DFT-LDA predicts that a neutral N vacancy (site 1 of 2) in BN (P-6m2) (36-atom cell) has a computed widest gap in the density of states around EF of 2.396 eV and a computed HOMO-LUMO gap of 0.000 eV. When undoped BN (P-6m2) is measured, the optical gap is 6.04 eV (deep-UV cryogenic micro-photoluminescence of the exciton).

HSE06@PBE predicts that the V_{O}^0 defect (site 1 of 3) in ZrSn3O8 (Immm, no. 71) (24-atom cell) has a computed widest gap in the density of states around EF of 1.235 eV and a computed HOMO-LUMO gap of 1.235 eV.